MEAM (force field) run on L12 Ni₃Pd finished: G_Hill = 78.47 GPa, isotropic Young's modulus in the Voigt–Reuss–Hill (VRH) scheme = 206.5 GPa, C11 = 251.8 GPa, C12 = 154.8 GPa, C44 = 108.3 GPa, Poisson's ratio from the Hill-averaged bulk and shear moduli = 0.316
PBE+D3(BJ) run on HfZrSe₆ (space group No. 6), ultrathin sheet, 1L nanosheet finished: mean nearest-neighbour distance = 2.558 angstrom, thickness d from the bottommost to the topmost atom = 6.189 angstrom, lattice parameter along the a axis = 3.714 angstrom, b = 5.367 angstrom
DFT (PBE) run on CoPtCu (space group No. 156), (112̄0) surface plane, d_slab = 4.0 Å finished: electronic density of states near the Fermi level (within about 0.2 eV) = 1.240 states/eV per atom, degree of spin polarisation around EF = -62.06 %, maximum site-projected spin moment = 1.980 Bohr magnetons
PBE+D3(BJ) run on hafnium(IV) selenide (HfSe₂) (space group No. 164), Sb_Se defect, (0001)-oriented, in-plane biaxial strain of -3%, 1 of 18 sites doped finished: lattice parameter along the a axis = 3.604 angstrom, c = 6.129 angstrom, mean dopant–neighbour distance over the 3 closest atoms = 2.895 angstrom, volumetric strain based on volume per atom = -0.229 %
DFT (PBEsol) run on Fe₂OSe (space group No. 65), As_O defect, 1/8 substitution finished: ΔE_sub = 3.58 eV
DFT (PBE) run on MgZnO₂ (space group No. 160), (112̄0) surface plane, d_slab = 6.5 Å finished: surface energy per unit area = 1.09 J m-2
DFT (PBEsol) run on phenacite-type germanium(IV) nitride, (0001) surface plane, d_slab = 4.6 Å finished: mean nearest-neighbour distance = 1.788 angstrom, slab thickness between the outermost nuclei = 3.850 angstrom, closest atom–atom distance = 1.730 angstrom
MACE-MPA-0+D3(BJ) (machine-learned potential) run on hafnium zirconate (HfZrO₄) (space group No. 11), (0 1 0) surface plane, d_slab = 7.2 Å finished: surface energy per unit area = 1.28 J m-2
PBE+D3(BJ) run on HfPtSSe₃ (space group No. 6) finished: compression modulus = 33 GPa
SevenNet-l3i5 (machine-learned potential) run on HfTiSi₄ (space group No. 22) finished: volume per atom = 15.1 Å3/atom
DFT (PBEsol) run on Pd₃In₂PCl (space group No. 160), V_Cl⁰ defect, 28-atom simulation cell finished: mean radial shift ⟨Δr⟩ of the defect's first neighbours (negative if inward) = -0.079 angstrom, largest displacement of a host atom = 0.127 angstrom
PW91 run on LaNi₂Ge₂ (space group No. 139), (1 0 0) surface plane, d_slab = 6.2 Å (remark: doubtful) finished: electronic density of states near the Fermi level (within about 0.2 eV) = 0.711 states/eV per atom
DFT (PBEsol) run on In2PAs (space group P-4m2), Cd substituting for In, 12.5% Cd finished: lattice parameter along the a axis = 4.218 angstrom, c = 5.984 angstrom, mean dopant–neighbour distance over the 4 closest atoms = 2.564 angstrom, volumetric strain based on volume per atom = -0.568 %
DFT (PBEsol) run on Ag₆InSn (space group No. 123), Hg_In defect, 1/4 substitution finished: lattice parameter along the a axis = 4.164 angstrom, c = 8.268 angstrom, mean dopant–neighbour distance over the 12 closest atoms = 2.934 angstrom, volumetric strain based on volume per atom = -0.051 %
DFT (PBEsol) run on lithium zinc thiophosphate (LiZnPS₄) (space group No. 82) finished: volume per atom = 20.8 Å3/atom; vs experimental value: volume = 20.96 Å³/atom (diffraction)
DFT (PBEsol) run on Ga2Al2PN3 (space group Fmm2), (110) surface, 11.9 Å film (remark: doubtful: it includes the strain energy of another functional's geometry) finished: surface energy per unit area = 1.89 J m-2
PET-OMAD-S (machine-learned potential) run on hafnium titanate (HfTiO₄) (space group No. 119) finished: volume per atom = 12.6 Å3/atom
r2SCAN meta-GGA run on monoclinic zinc tungsten oxide, N_O defect (3-fold site), 12.5% N doping finished: lattice parameter along the a axis = 4.690 angstrom, b = 5.742 angstrom, c = 4.950 angstrom, mean dopant–neighbour distance over the 3 closest atoms = 2.048 angstrom, volumetric strain based on volume per atom = 1.406 %
DFT-LDA run on MgLiSn (space group No. 216), (1 1 0) surface plane, d_slab = 4.5 Å finished: electronic density of states near the Fermi level (within about 0.2 eV) = 0.777 states/eV per atom
DFT (PBE) run on SnSi (space group No. 119), (1 0 0) surface plane, d_slab = 16.1 Å finished: mean nearest-neighbour distance = 2.752 angstrom, slab thickness between the outermost nuclei = 13.58 angstrom, closest atom–atom distance = 2.737 angstrom
r2SCAN meta-GGA run on ScAu₂ (space group No. 139), (1 0 0) surface plane, d_slab = 7.0 Å (remark: doubtful: it includes the strain energy of another functional's geometry) finished: surface energy per unit area = 1.69 J m-2
DFT (PBEsol) run on LaIn2N3 (space group P-3m1), neutral N interstitial, 24-atom cell finished: largest displacement of a host atom = 0.395 angstrom
RPBE run on Mo₃S₄Se₂, ultrathin sheet finished: VBM depth below vacuum = 5.54 eV
DFT (PBEsol) run on CoPtAl₂ (space group No. 4), (0 0 1) surface plane, d_slab = 4.7 Å finished: work function φ = 4.49 eV
r2SCAN meta-GGA run on 4H-germanium (space group No. 194), Hᵢ⁰ defect, 32-site supercell, all Δμ = 0 relative to the elemental phases (remark: doubtful: it includes the strain energy of another functional's geometry) finished: defect formation energy = 1.27 eV
r2SCAN meta-GGA run on TlAuP₂ (space group No. 160), (112̄0) surface plane, d_slab = 8.1 Å finished: work function φ = 5.28 eV
revPBE run on zinc-blende tin monocarbide, B_Sn defect, 25% B doping (remark: doubtful) finished: total spin moment per cell = 0.000 Bohr magnetons, maximum site-projected spin moment = 0.000 Bohr magnetons
r2SCAN+rVV10 run on BiSbSe₂Te (space group No. 160), ultrathin sheet, 2L finished: VBM depth below vacuum = 5.61 eV
PBEsol+D3 run on T2-MgAl₂C₂ (space group No. 164), (101̄1) surface plane, d_slab = 5.2 Å (remark: doubtful: it includes the strain energy of another functional's geometry) finished: surface energy per unit area = 1.86 J m-2
DFT (PBE) run on NiAuSn2 (space group P-3m1), (11-20) surface, 12.5 Å film finished: mean nearest-neighbour distance = 2.627 angstrom, slab thickness between the outermost nuclei = 10.52 angstrom, closest atom–atom distance = 2.562 angstrom
r2SCAN meta-GGA run on PdAu (space group P4/nmm), (110) surface, 4.0 Å film finished: electronic density of states near the Fermi level (within about 0.2 eV) = 1.132 states/eV per atom
PBE0@PBE run on yttrium(III) oxide (Y₂O₃) (space group No. 167), (0001) surface plane, d_slab = 10.0 Å finished: VBM depth below vacuum = 5.20 eV